First-principles data

DFT (PBEsol) predicts that TlAlBi2 [P4/mmm] has an enthalpy of formation of 0.17 eV/atom.
DFT (PBE) gives a sheet of YCI (+3% uniaxial strain along the shortest lattice vector) a unit-cell parameter a of 4.028 Å, a b of 7.296 Å, a ⟨d$_{NN}$⟩ of 2.263 Å, a distance between the outermost atomic planes of 6.893 Å, a minimum first-shell distance around C of 1.325 Å and a longest C–neighbour distance in the first coordination sphere of 1.325 Å.
DFT (PBE) predicts that InGaP2 [P3m1] (-0.8% biaxial strain in the (0001) plane) has an E$_{strained}$ − E$_{unstrained}$ of 1.475 meV per atom and a mean in-plane stress (negative in compression) of -1.207 GPa.
PET-OMat-S (machine-learned potential) predicts that HfSi [Cmmm] (remark: doubtful: it relaxed to a cell whose proportions differ from the given one's by over 8%) has an atomic volume of 17.8 Å³/atom. As measured, HfSi (Pnma) has a volume of 16.97 Å³/atom (diffraction).